Within optB88-vdW, CsKHCl (#99) is found to have a volume of 33.0 Å3/atom.

Within PBEsol, Pb2HgSn2Te5 (lead mercury tin telluride) (#99) is found to have a volume of 30.4 Å3/atom.

PdNiSi (palladium nickel silicide) (#156) (uniaxially strained by +1% along [1-100]) was studied in SevenNet-l3i5 (machine-learned potential), where its volume equals 13.2 Å3/atom.

AsF4I (#129) was studied in PBE+D3(BJ), where its volume equals 21.1 Å3/atom.

Within GFN1-xTB (tight binding), AlB7P8 (#44) (at 1 GPa) is found to have a volume of 15.7 Å3/atom.

MoSSe (P-3m1) (P-3m1 order with 25% unlike pairs) was studied in PET-OMAD-S+D3(BJ) (machine-learned potential), where its volume equals 17.4 Å3/atom.

Na2SeO (P31m) was studied in PBEsol, where its volume equals 19.2 Å3/atom.

MgV2O6 (magnesium vanadium oxide) (#12) (at 4 GPa) was studied in PBEsol, where its volume equals 10.5 Å3/atom. Measurements on MgV2O6 (C2/m) at ambient pressure find a volume of 11.28 Å³/atom (diffraction).